First-principles data

Y₄ZnAl₃(110) slab in P4/mmm, film thickness 5.0 Å by r2SCAN+SOC → E_surf 1.1 J m-2
CsTlCu₂Cl₄(100) slab in I222, film thickness 18.4 Å by SG4 → conduction band minimum below the vacuum level 2.6 eV
AgInSn₂(110) slab in P4/mmm, film thickness 9.3 Å by PBEsol → near-Fermi-level density of states (DOS, window half-width ≈ 0.2 eV) 0.434 states/eV per atom
Na₅InO₄(010) slab in Pmmn, film thickness 15.2 Å by HSE06 → ionization energy 4.4 eV
In₂GaTeSe₂, neutral Ga monovacancy (VGa) (next to 1 In, 2 Se and 1 Te) in a sheet, 36-atom simulation cell by PBEsol (remark: doubtful) → net μ_spin per cell 0.499 μ_B, maximum local spin moment 0.071 μ_B
GdPd₂Si(100) slab in Pnma, film thickness 7.3 Å by HISS (remark: doubtful: it includes the strain energy of another functional's geometry) → E_surf 1.7 J m-2
AlB₂N₃ in Pm, neutral B monovacancy (VB) (site 1 of 4), 48-atom simulation cell by r2SCAN+D4 → net μ_spin per cell 3 μ_B, maximum local spin moment 0.560 μ_B
AlB2-type ScB₂, Mo atom occupying a Sc lattice site (MoSc), 1 out of 18 by PET-MAD-S 1.6 (machine-learned potential) → substitutional energy 0.3 eV
AuInSb(110) slab in F4̄3m, film thickness 4.7 Å by r²SCAN → work function φ 4.5 eV
KTl₂Br₃(010) slab in Immm, film thickness 13.1 Å by HSE06 → avg. NN distance rNN 3.214 Å, geometric slab thickness excluding atomic radii 10.07 Å, shortest interatomic distance 3.167 Å
CdZnSnSe4 in I-4, Nb substituting for Sn, 1 in 5 by r2SCAN+D3(BJ)-ATM → net μ_spin per cell 1 μ_B, maximum local spin moment 0.639 μ_B
Ca₂MnI₆ in R3̄, sheet, 2L by HISS → conduction band minimum below the vacuum level 2.6 eV
HfSnSe₂Te₂ in P3̄m1, neutral Sn-on-Hf antisite (SnHf), 24-atom supercell, elemental reference states by HSE06+D3(BJ) (remark: doubtful: it includes the strain energy of another functional's geometry) → defect formation enthalpy ΔHf 3.1 eV
HfTeSe₄ in P2/m, sheet, number of layers: 1 by HSE06+D3(BJ) → conduction band minimum below the vacuum level 4.4 eV
IrPt₄Pd₃ in C2/m, Zn atom occupying a Pd lattice site (ZnPd) (next to 4 Pd and 8 Pt), 1 out of 12 by r²SCAN → lattice parameter a 5.511 Å, unit-cell parameter b 5.511 Å, c-axis lattice parameter 8.329 Å, average distance from the impurity site to the 12 nearest atoms 2.754 Å, relative change in volume per atom -0.323 %
In₄GaP₄As(010) slab in Imm2, film thickness 8.2 Å by PBEsol → E_surf 0.7 J m-2
VTe₂ in R3m, sheet, 2L by rev-vdW-DF2 → work function φ 5.2 eV [measured: VTe2 (P-3m1): work function = 4.7 eV (film, 1 layer, (001) face, 300 K, synchrotron photoemission)]
RhNiCu₂(100) slab in I4̄m2, film thickness 5.5 Å by HSE06 → net spin moment 0.5 μB per atom
Y₃Pd₃Ag₂(101̄1) slab in P6₃/mcm, film thickness 11.0 Å by PBEsol → E_surf 1.4 J m-2
Ti₄Ir₃ in P1̄ by PBEsol → bulk modulus K 225 GPa
HfTa₅Mo₆(001) slab in Immm, film thickness 6.8 Å by r²SCAN → calculated E_gap 0.0 eV
Sr₂SnO₄ in P4₂/ncm, Cd atom occupying a Sr lattice site (CdSr), 1 out of 8 by N12 → calculated maximum bandgap in the neighbourhood of the Fermi energy 2.485 eV, calculated occupied-unoccupied gap 2.485 eV [measured: undoped Sr2SnO4 (Cmce): optical gap = 4.6 eV (roughly, at an unstated temperature, by optical absorption)]
VMoB₂ in Pmc2₁ by LDA (remark: doubtful: it includes the strain energy of another functional's geometry) → E_form -0.7 eV per atom
Li₃Ta₂NbCo₃Al₃ in Imm2 by LDA (remark: doubtful: it includes the strain energy of another functional's geometry) → mixing enthalpy with respect to F4̄3m LiTaCoAl and F4̄3m LiNbCoAl -0.384 meV/atom